Calculated properties

Task: estimate the GGA-PBEsol result for VCuAl₂ in P4/mmm, No. 123.
Answer: ρ(300 K) 9.2 μΩ·cm

Q: What does SCAN give for Ti₃InN in Pmmm, No. 47?
A: The DOS near E_F (about ±0.2 eV) is 0.659 states/eV per atom.

Q: What does GGA-PBEsol give for ZnHg₃Se₄ in Amm2, No. 38 (remark: without LO-TO splitting)?
A: The highest-frequency Γ mode without LO–TO splitting is 189 cm-1.

Q: What does GGA-PBEsol give for SrV2O6 in C2/m (+1.6% biaxial strain in the (010) plane)?
A: The average volume per atom is 13.2 Å^3/atom.
Measurements on unstrained SrV2O6 (Pnma) find a volume of 12.49 Å³/atom (diffraction).

Q: What does LDA (VWN) give for CsBrCl2 in R-3m?
A: The hole conductivity effective mass (directional harmonic mean) is 1.921 m_e.

Task: estimate the HSE result for Ga₅AlP₄As₂ in P3m1, No. 156 (-1% uniaxial strain along [11-20]).
Answer: computed band gap 1.00 eV

Task: estimate the GGA-PBEsol result for Sc2RuMg2 in I4/mmm.
Answer: computed band gap 0.00 eV

Q: What does vdW-DF-cx give for Pt₄Sn in I4/m, No. 87?
A: The ΔE_f is -0.18 eV/atom.

Task: estimate the r²SCAN result for KNa₂Ag₃SbP in R3m, No. 160.
Answer: ΔE_f -0.37 eV/atom

Q: What does PET-OMat-S+D3(BJ) (machine-learned potential) give for AgHg2TlTe4 in I-42m?
A: The average volume per atom is 35.0 Å^3/atom.

Task: estimate the r²SCAN result for LaYNi2 in Pm.
Answer: DOS near E_F (about ±0.4 eV) 0.736 states/eV per atom, max. Γ phonon freq. (computed cell) 157.6 cm-1 and enthalpy of mixing ΔH_mix from the Cmcm end members LaNi and YNi 14.26 meV/atom

Q: What does CAM-B3LYP give for V2MoO8 in Cmm2 (+1% uniaxial strain along [001])?
A: The computed band gap is 5.24 eV.

Task: estimate the r2SCAN+rVV10 result for Fe₇Al₂ in P3̄m1, No. 164 (+3.6% biaxial strain in the (0001) plane, other dimensions held).
Answer: magnetization M 1.99 μB/atom

Q: What does r²SCAN give for Ga₂AlNP₂ in I4̄m2, No. 119 (-1.2% biaxial strain in the (001) plane)?
A: The a-axis length is 3.605 angstrom, the unit-cell parameter c is 15.53 angstrom, the ρ_calc is 3.988 g cm⁻³, the average nearest-neighbour interatomic distance is 2.185 angstrom, the shortest N–X distance (X in the first shell) is 2.063 angstrom and the first-shell N bond distance (max.) is 2.063 angstrom.

Task: estimate the HSE result for Y₃Ga₂InN₆ in C2/m, No. 12.
Answer: conduction-band effective mass 0.15 m_e

Q: What does GGA-PBEsol give for Y3PdGa2 in P4/mmm?
A: The ΔE_f is -0.72 eV/atom.